Calculated properties

According to DFT (r2SCAN), Cu8Li3Zn3 (C2/m) has an atomic volume of 12 Å³/atom.
According to DFT-PBEsol, SnGe₇S₂Se₄Te₂ (I4mm, no. 107) has an atomic volume of 23 Å³/atom.
According to DFT (r2SCAN), Cr₂Al₃ (P4₁32, no. 213) has an atomic volume of 14 Å³/atom.
At the HISS level, AuAlSeS (Cm, no. 8) shows an atomic volume of 21 Å³/atom.
According to MACE-MPA-0 (machine-learned potential), MoPd₃Rh₅ (Imm2, no. 44) has an atomic volume of 15 Å³/atom.
According to DFT-PBEsol, ZnAl2Se4 (Fd-3m) has an atomic volume of 21 Å³/atom. Experimentally, ZnAl2Se4 (I-4) has a volume of 23.58 Å³/atom (diffraction).
According to DFT (r2SCAN), BaMg₂AgGa (I4mm, no. 107) has an atomic volume of 26 Å³/atom.
At the r2SCAN+rVV10 level, Mn3Si (Fm-3m) (remark: doubtful: the cells may be in different spin or electronic states, so their differences needn't come from the stated change) shows an atomic volume of 11 Å³/atom. As measured, it has a volume of 11.67 Å³/atom (diffraction).